Au3Eu (No. 194) / DFT-r2SCAN / formation energy per atom -0.65 eV atom⁻¹
VLiF3 (No. 148) / r2SCAN+U / theoretical density 3.54 g/cm³ / decomposition energy ΔEd (compound minus competing phases) 35 meV/atom
CdFe3S4 (P-43m) / DFT-r2SCAN / stabilisation energy of the lowest-energy order found (collinear or non-collinear) with respect to the candidate's own magnetic order 25.8 meV per magnetic atom / noncollinear stabilization energy with the crystal structure held fixed 0.0 meV per magnetic atom / energy lowering from the most stable collinear to a non-collinear spin structure 0.0 meV per magnetic atom / noncoplanar stabilization energy relative to the most stable coplanar or collinear spin configuration 0.0 meV per magnetic atom / net magnetization μ₀M with unconstrained spin directions 0.00 T / net magnetisation per magnetic atom with non-collinear spins allowed 0.00 Bohr magnetons
AlCo2Lu2Si3 (No. 8) / a learned potential, which relaxed it where DFT didn't / V (MLIP-relaxed) 15.22 Å³/atom / formation energy ΔEf predicted by a machine-learned interatomic potential (MLIP) for its own relaxed structure -0.694 eV atom⁻¹ / energy above the convex hull after relaxation with a machine-learned potential alone 53 meV/atom
β-HfNBr / DFT-HSE06 / calculated energy gap 2.95 eV
Na3TiCl6 (P21/c) / r2SCAN+U / calculated smallest direct gap 1.79 eV
FeSeI (No. 9) / DFT-r2SCAN / formation energy per atom -0.29 eV atom⁻¹
CmBr3 (Cmcm) / r2SCAN+rVV10 / calculated smallest direct gap 2.98 eV
Rb5I4Br (No. 38) / DFT-HSE06 / calculated energy gap 4.69 eV
PdPtBr4 (P-1) / HSE06+D3 / atomic volume 24.7 Å³/atom
Mn2Sc3Si3 (No. 63), double counting: fixed, kelvin: 600 / PBEsol+DMFT at 600 K with a fixed double counting / spectral weight on magnetic ions normalised to the total at the poorer edge of the DMFT energy gap, assigned 0 if there is no gap or a broad band sets it 0.0 %
NiU2C3 (No. 129) / DFT-r2SCAN / formation energy per atom -0.21 eV atom⁻¹
SnNi2Sc2 (No. 127) / DFT-r2SCAN / atomic volume 16.8 Å³/atom [measured: volume 17.00 Å³/atom (diffraction)]
ReMgO4 (No. 12) / DFT-r2SCAN / K0 172 GPa
NbZr4Ga2N3 (No. 160) / DFT-PBE / net spin moment 0.00 Bohr magnetons per atom
CrAsTe (Pmn21) / DFT-PBE / theoretical density 6.35 g/cm³ / cohesive energy per atom 3.29 eV atom⁻¹ / density of states at the Fermi level 0.15 per eV per atom
beta-PtO2 (Pnnm) / DFT-HSE06 / calculated smallest direct gap 2.18 eV
LiNbO3-type InFeO3 / r2SCAN+U / atomic volume 11.3 Å³/atom [measured: InFeO3 (P63/mmc): volume 11.67 Å³/atom (296 K, diffraction)]
MoZnO4 (No. 152) / DFT-HSE06 / calculated smallest direct gap 5.59 eV [measured: MoZnO4 (wolframite, P2/c): band gap 3.22 eV]
Tl4Ge2Te5 (P-1) / r2SCAN+rVV10 / calculated energy gap 0.06 eV
B2 LuIr (Pm-3m) / DFT-PBE / net spin moment 0.00 Bohr magnetons per atom
TiInBr3 (No. 12) / r2SCAN+U+rVV10 / formation energy per atom -1.13 eV atom⁻¹
GaFeBaO4 (No. 150) / r2SCAN+U / theoretical density 4.80 g/cm³ / decomposition energy ΔEd (compound minus competing phases) 28 meV/atom
FeMnTe2 (No. 33) / r2SCAN+rVV10 / atomic volume 29.3 Å³/atom